PBEsol predicts that MgHg3STe3 (R3m) has an energy of formation of -0.3 eV/atom.

MS1 gives rhombohedral Co4NiCu3 (No. 166) a net moment of 0.9 μB/atom.

r2SCAN+rVV10 predicts that hexagonal Fe3SiTe2 (No. 194) has an elastic constant C13 of 12.49 GPa, an elastic constant C33 of 50.66 GPa, an elastic constant C44 of 12.55 GPa, a largest spin moment on one atom of 2.762 μB and a Poisson's ratio (Hill average) of 0.310.

PBEsol gives hexagonal UPd2Al3 (No. 191) (remark: not the ground state) a lattice constant a of 5.315 Å, a lattice constant c of 4.185 Å, a density of 8.626 g/cm³ and a mean distance to the nearest neighbour of 2.674 Å. Experimentally, UPd2Al3 (P6/mmm) has a = 5.369, c = 4.19 Å (295 K, neutron powder diffraction).

optPBE-vdW predicts that Hf4TiAl3 (Fmmm) has a density of states within about 0.2 eV of the Fermi level of 1.072 states/eV per atom.

rVV10 predicts that triclinic C14H6Mn2O6 (No. 2) has a theoretical band gap of 2.2 eV.

r2SCAN predicts that layered perovskite Sr2VO4 (+1.5% isotropic strain within the (001) plane) has a volume of 13 Å³/atom. Experimentally, unstrained Sr2VO4 (I4/mmm) has a volume of 13.22 Å³/atom (diffraction).

HSE06 gives monoclinic LiAuH2S2 (No. 6) (at 6 gigapascals) a theoretical band gap of 1.9 eV.

SevenNet-0 (machine-learned potential) predicts that orthorhombic LuIn2Ga2N5 (No. 71) has an energy of formation of -0.3 eV/atom.

PBEsol predicts that TiMoMn4 (F-43m) has a volume of 12 Å³/atom.

r2SCAN+D3(BJ) predicts that trigonal Zr3S2Se2Te2 (No. 156) has a density of states within about 0.2 eV of the Fermi level of 0.177 states/eV per atom.

HSE06 predicts that K2BaCd2Te4 (C2/m) has a theoretical smallest direct gap of 2.228 eV.

rev-vdW-DF2 gives rhombohedral ZrSe2 (No. 166) a shear modulus (Hill average) of 14.88 GPa, a Young's modulus (Hill average) of 38.52 GPa, an elastic constant C11 of 103.7 GPa, an elastic constant C12 of 21.87 GPa, an elastic constant C13 of 9.17 GPa and an elastic constant C33 of 34.65 GPa.

LAK gives monoclinic TlGeTe3 (No. 11) (at 2 gigapascals) (remark: doubtful: the cells may differ in a second way, such as a distortion that only some of them made, so their differences needn't come from the stated change) a density of states within about 0.2 eV of the Fermi level of 0.334 states/eV per atom.

MACE-MPA-0 (machine-learned potential) gives rhombohedral NaSc2NbO6 (No. 146) a shear modulus (Hill average) of 57.22 GPa, a Young's modulus (Hill average) of 147.3 GPa, an elastic constant C11 of 215.5 GPa, an elastic constant C12 of 99.45 GPa, an elastic constant C13 of 57.39 GPa and an elastic constant C33 of 187.9 GPa.

PET-MAD-S 1.6 (machine-learned potential) predicts that cubic RuZn7 (No. 225) (-1% [001] uniaxial strain) has a volume of 14 Å³/atom.